Simulation summary

When orthorhombic CLiN [Cmcm] is calculated with r²SCAN, the volume is 8.1 Å³/atom. Measurements on CLiN (Pnma) find a volume of 17.69 Å³/atom (diffraction).

We ran r²SCAN on K3Tm(PO4)2 [P21/m] and found that its volume is 13.6 Å³/atom.

We ran r2SCAN+U on orthorhombic Gd3O6Ti [Cmc21] and found that its volume is 14.1 Å³/atom.

When monoclinic Li6O4 [P2/m] is calculated with r²SCAN, the volume is 8.3 Å³/atom.